First-principles data

crystal  space group  case  functional  remark  result  experiment
AgHS  Aem2  -0.75% (100) biaxial strain  r²SCAN+D3(BJ)  doubtful: it relaxed to a cell whose proportions differ from the given one's by over 8%  computed band gap 2.20 eV  -
InTi3  Pm-3n  -  r2SCAN  -  computed band gap 0.00 eV  -
NaCl-type gallium phosphide  -  -  HSE06  -  computed band gap 0.00 eV  GaP (F-43m): band gap = 2.24 eV (p-type)
2H-SnS2  P-3m1  +0.75% shear strain between [0001] and [11-20]  HSE06+D3  -  mean distance to the nearest neighbour 2.556 Å; shortest distance from Sn to its first shell of neighbours 2.556 Å; longest distance from Sn to its first shell of neighbours 2.558 Å  -
Pb6SSe5  C2/m  -  r²SCANh  -  computed band gap 0.91 eV  -
HfO8Si3  C2/m  -  DD-r²SCANH  -  computed band gap 6.51 eV  -
RbCl2F  P4/mmm  -  PET-MAD-S 1.6 (machine-learned potential)  -  shear modulus (Hill average) 6.29 GPa; Young's modulus (Hill average) 17.22 GPa; elastic constant C11 31.72 GPa; elastic constant C12 14.57 GPa; elastic constant C13 6.75 GPa; elastic constant C33 90.99 GPa  -
CrGaMn2  Fm-3m  -1.2% (001) biaxial strain  r2SCAN  doubtful: the run may have ended in a false, metastable or unconverged electronic or spin state  density 6.193 g/cm³; mean distance to the nearest neighbour 2.729 Å; shortest distance from Ga to its first shell of neighbours 2.729 Å; longest distance from Ga to its first shell of neighbours 2.729 Å; strain normal to the (001) plane 7.650 %  -
AlHg2KS4  I222  at 1 GPa  r2SCAN  -  static dielectric constant 9.4  -
ordered AlP0.5Sb0.5  P3m1  at 2 GPa  PBEsol+D3  -  computed band gap 0.39 eV  -
HLiO3Y2  Immm  -  r2SCAN  -  formation energy -2.84 eV/atom  -
NaO2Sc  R-3m  at 12 GPa  PBEsol  -  computed band gap 0.00 eV  -
Pd5In  P-6m2  -  r2SCAN  -  volume 16.0 Å³/atom  -
SSe2Te3Zn6  P1  -  SevenNet-0+D3(BJ) (machine-learned potential)  -  formation energy -0.54 eV/atom  -
Pt2S8Se2Sn3  P3m1  [11-20] axis strained uniaxially by -1%  PET-OMat-S+D3(BJ) (machine-learned potential)  -  volume 20.7 Å³/atom  -
Rb2CrH5  P4/mmm  -  PBEsol  not the ground state  bulk modulus 21 GPa  -
Sc2SiTe  R3m  -  PET-MAD-S 1.6 (machine-learned potential)  -  lowest optical phonon at the zone centre (negative if imaginary) 130.5 cm⁻¹  -
Gd3ScO  Pm-3m  -  sX-LDA  not the ground state  largest spin moment on one atom 7.195 μB  -
C2Ga2Hf3Zr  P3m1  -  r2SCAN  -  density of states within about 0.2 eV of the Fermi level 0.281 states/eV per atom  -
MoO12Y6  R-3  -  r2SCAN  -  static dielectric constant 27.6  -
Pb3S3SeZn  R3m  -  PBEsol  -  volume 23.6 Å³/atom  -
La2Ag5PtAl4  Cmmm  -  rSCAN  doubtful: it includes the strain energy of another functional's geometry  formation energy -0.43 eV/atom  -
Cl4NaOTa  C2  -2.4% (100) biaxial strain  rVV10  doubtful  lattice constant a 12.45 Å  -
Mn2Sb  P4/nmm  -  r2SCAN  not the ground state  density of states within about 0.2 eV of the Fermi level 0.587 states/eV per atom; spin polarisation near the Fermi level -38.56 %; largest spin moment on one atom 4.072 μB  ordered moment = 3.87 μB (Cu2Sb type, for Mn, site M(II))
LiMgBN2  I-4m2  -  SevenNet-0 (machine-learned potential)  -  volume 12.9 Å³/atom  -
SrMn2P2  P-3m1  on the lattice of CaMn2P2  PBEsol+DMFT  -  computed band gap 0.00 eV  -
silver aluminate  Pna21  -  PBEsol+D3(BJ)  -  volume 12.3 Å³/atom  volume = 12.73 Å³/atom (diffraction)
AgIn4LaMg  P4/mmm  -  WC  -  lowest optical phonon at the zone centre (negative if imaginary) 56.72 cm⁻¹  -
AsCs2F6Rb  Fm-3m  under uniaxial strain of +1.6% in the [110] direction, other dimensions fixed  PET-MAD-S 1.6 (machine-learned potential)  -  energy relative to the unstrained cell 0.817 meV/atom; uniaxial stress, positive in tension 0.780 GPa  -
Br2CaClPb2Sb  P4/mmm  -  PBEsol  -  volume 32.9 Å³/atom  -
Al4Ge2La3  P-62m  -  PBEsol  doubtful  phonon-limited resistivity at 300 K 58.3 μΩ cm  -
Al5As2Bi3  R3m  constrained to the Al5As2Sb3 lattice  PBEsol  -  lowest optical phonon at the zone centre (negative if imaginary) 21.47 cm⁻¹  -